First-principles data

wurtzite CdSe (space group P63mc) by GW (G0W0@PBE) -> calculated E_gap 1.13 eV; vs experiment: band gap = 1.7 eV (300 K)
trigonal ordered Mg₀.₅Zn₀.₅Se (space group P3m1), ordered P3m1 structure with 12% unlike-atom pairs by PBEsol+U (remark: doubtful: it includes the strain energy of another functional's geometry) -> relative energy vs. the P3m1 ordering with 38% heteroatomic pairs -3.768 meV per atom
orthorhombic CsPbBr3 (space group Pnma) by MACE-MPA-0+D3(BJ) (machine-learned potential) -> cell volume per atom 37.8 A^3/atom; vs experiment: volume = 39.66 Å³/atom (293 K, diffraction)
tetragonal SnSi₂ (space group I4̄m2), biaxial ε_∥ = -0.8%, (110) plane by GFN1-xTB (tight binding) -> cell volume per atom 25.0 A^3/atom
monoclinic SnTiS₄ (space group Cm), biaxial ε_∥ = -1%, (100) plane by PBE+D3(BJ) -> cell volume per atom 20.4 A^3/atom
vacancy-ordered double perovskite caesium hexachloroplumbate(IV), at 1.5 GPa by GLLB-SC -> calculated E_gap 2.74 eV
monoclinic Sn₂CdSe₂Te (space group C2/c), ordered C2 structure with 56% unlike-atom pairs by DFT-PBEsol -> calculated E_gap 0.00 eV
Li2SiO3 (space group Cmc21), -2.4% biaxial strain in the (001) plane by DFT-r2SCAN -> harmonic average of the effective mass of holes over crystal directions 2.674 m₀, E(ε) − E(0) 7.151 meV per atom, half-trace of the in-plane stress tensor (compression negative) -4.491 GPa
monoclinic Zn₂HgCdS₄ (space group Cm), ε_biax = -3% in the (100) plane, all other strains zero by PET-MAD-S 1.6 (machine-learned potential) -> E(ε) − E(0) 18.49 meV per atom, half-trace of the in-plane stress tensor (compression negative) -4.641 GPa
orthorhombic SnNiAg₂ (space group Pmmn) by SevenNet-0 (machine-learned potential) (remark: without LO-TO splitting) -> maximum zone-center phonon frequency (no LO-TO splitting) 178 1/cm
rhombohedral magnesium metastannate (MgSnO₃) (space group R32) by SevenNet-l3i5 (machine-learned potential) -> ΔE_f -2.06 eV/atom
tetragonal GaAlLa₂O₆ (space group P4/mmm) by DFT-PBEsol -> ΔE_f -3.07 eV/atom
trigonal Co₂W (space group P3̄m1) by PET-OMat-S (machine-learned potential) -> cell volume per atom 12.5 A^3/atom
orthorhombic Zn₅CdO₆ (space group Pmm2), biaxial ε_∥ = +1.6%, (001) plane by DFT-PBE -> d_max from Zn to its first coordination shell 2.026 angstrom, relative change in the (001) interplanar spacing -2.527 %
trigonal ZnCoTe₂ (space group P3̄m1), +0.75% axial strain in the [112̄0] direction by DFT-PBEsol -> DOS within ~0.2 eV of E_F 0.694 states/eV per atom, mean carrier speed at the Fermi energy 4.395 10⁵ m/s, E(ε) − E(0) 0.170 meV per atom, σ (uniaxial, tension positive) 0.553 GPa
cubic perovskite barium zirconium oxide by DFT-PBEsol -> calculated E_gap 3.16 eV; vs experiment: band gap = 5.3 eV (cubic perovskite)
In3Na5O4 (space group C2/m) by DFT-PBEsol -> ΔE_f -0.98 eV/atom
Al₄TeSeS₂, freestanding sheet by LAK -> calculated direct band gap 2.083 eV
high cristobalite (silicon(IV) oxide), at 1.5 GPa by non-SCC DFTB (tight binding) -> cell volume per atom 16.1 A^3/atom; vs experiment: SiO2 (Fd-3m) at ambient pressure: volume = 15.04 Å³/atom (diffraction)
orthorhombic Li₈SiGeO₈ (space group Amm2) by rigid-ion Morse (force field) -> cell volume per atom 9.5 A^3/atom
HfCrC (space group P3m1), on the lattice of HfMoC by revPBE -> DOS within ~0.2 eV of E_F 0.816 states/eV per atom, mean carrier speed at the Fermi energy 2.150 10⁵ m/s, spin polarization near the Fermi level -24.73 %, largest local magnetic moment (spin contribution) 1.599 Bohr magnetons
cubic perovskite barium metatitanate, strained +5.4% in shear between [001] and [110] by DFT-PBEsol -> electron effective mass m* 0.56 m₀; vs experiment: unstrained BaTiO3 (phase not stated): electron mass = 10 m_e (smallest effective mass, slightly oxygen-deficient)
tetragonal Ti₂CaBaO₆ (space group P4/mmm), -0.5% axial strain in the [110] direction by DFT-r2SCAN -> electron effective mass m* 0.62 m₀
orthorhombic Mg₃NAs (space group Pnma) by DFT-PBEsol -> crystal density 3.611 g/cm3, avg. NN distance r_NN 2.247 angstrom, lattice parameter along the a axis 5.939 angstrom, b 8.417 angstrom, cell length c 5.955 angstrom, mean distance between the magnesium site and the 2 closest atoms 2.108 angstrom